DFT results

r²SCAN run on Y₂Sc₆C (#225), with the lattice vectors of Y₂Sc₆O finished: near-Fermi-level density of states (DOS, window half-width ≈ 0.2 eV) = 1.614 states/eV per atom
PBEsol run on CoPtH6 (R-3) finished: stiffness matrix element C13 = 50.75 GPa, stiffness matrix element C33 = 127.3 GPa, stiffness matrix element C44 = 19.90 GPa, largest local magnetic moment (spin contribution) = 0.664 μB, Hill-averaged Poisson ratio = 0.341, vL (polycrystal) = 3.535 km/s
AM05 run on vanadium digermanide (VGe₂) (#139) (remark: without LO-TO splitting) finished: highest optical phonon frequency at Γ = 248 1/cm
PBEsol run on IrCoAl₂ (#225) finished: electron-phonon coupling constant λ = 0.121, electron mean free path λ (300 K) = 61.81 nm
mBEEF run on potassium sodium niobate (KNaNb₂O₆) (#160) finished: average volume per atom = 12.9 A^3/atom
PBEsol run on RaSrSTe (#160), uniaxially strained by +3% along [0001], zero transverse strain (remark: without LO-TO splitting) finished: highest optical phonon frequency at Γ = 170 1/cm
rVV10 run on Bi2Sb2S2TeSe3 (Cm) finished: conduction-band effective mass = 0.94 m_e
PBEsol run on yttrium orthovanadate (YVO₄) (#63) finished: low-frequency dielectric constant = 13.2 [experimental value: YVO4 (I41/amd): static permittivity 11.03 (polycrystal, microwave TE01δ resonator)]
PBEsol run on Na₃VS₂Se₂ (#42) finished: lowest zone-center optical phonon frequency (negative if imaginary) = 75.31 1/cm
r²SCAN+rVV10 run on Nb₂Sn (#65) finished: near-Fermi-level density of states (DOS, window half-width ≈ 0.2 eV) = 0.533 states/eV per atom
PET-OMat-S (machine-learned potential) run on Mg4AuTl (I422) (remark: without LO-TO splitting) finished: highest optical phonon frequency at Γ = 246 1/cm
r²SCAN run on Al2NP (Pmc21) finished: conduction-band effective mass = 0.26 m_e
r²SCAN+rVV10 run on BaPtWO₆ (#149) finished: ΔEf = -2.04 eV atom⁻¹
RPA@r²SCAN run on ScCoH₆ (#166) finished: ΔEf = -0.14 eV atom⁻¹
LDA run on Ta₁₀NiPt (#12) (remark: doubtful: it includes the strain energy of another functional's geometry) finished: energy of mixing ΔE_mix (reference states: Ta₅Pt and Ta₅Ni, both in space group Cmmm) = 0.273 meV per atom
PBEsol run on HfTi₂GeC₄ (#156) finished: Voigt–Reuss–Hill shear modulus = 55.14 GPa, VRH-averaged elastic modulus E = 148.7 GPa, stiffness matrix element C11 = 263.6 GPa, stiffness matrix element C12 = 132.2 GPa, stiffness matrix element C13 = 127.2 GPa
SevenNet-l3i5 (machine-learned potential) run on Rh₂Ni₃ (#71) finished: ΔEf = 0.06 eV atom⁻¹
r²SCAN0 run on Rb₂KTcO₄ (#82) finished: calculated lowest direct bandgap = 3.550 eV
r²SCAN run on tantalum pentoxide (Ta₂O₅) (#59), -3% strain applied along the [010] axis finished: average volume per atom = 13.7 A^3/atom [experimental value: unstrained Ta2O5 (Pmmm): volume 12.73 Å³/atom (diffraction)]
SevenNet-l3i5 (machine-learned potential) run on K₂InBiCl₆ (#146) (remark: without LO-TO splitting) finished: highest optical phonon frequency at Γ = 217 1/cm
B1WC run on Ge3S5Se (Cm) finished: calculated E_gap = 1.04 eV
PBEsol run on BaIrNiCu (#160) finished: near-Fermi-level density of states (DOS, window half-width ≈ 0.2 eV) = 0.698 states/eV per atom, ⟨vF⟩ = 2.414 10⁵ m/s, Voigt–Reuss–Hill shear modulus = 32.92 GPa, VRH-averaged elastic modulus E = 87.96 GPa, stiffness matrix element C11 = 223.6 GPa, stiffness matrix element C12 = 93.56 GPa
HSE06 run on ZnO (F-43m) finished: calculated E_gap = 2.23 eV [experimental value: band gap 3.27 eV (zinc blende)]
r²SCAN+rVV10 run on La2Co2PbSi (P4mm), on the lattice of La2Co2GeSi finished: near-Fermi-level density of states (DOS, window half-width ≈ 0.2 eV) = 0.534 states/eV per atom, spin polarisation near the Fermi level = 11.27 %, largest local magnetic moment (spin contribution) = 0.692 μB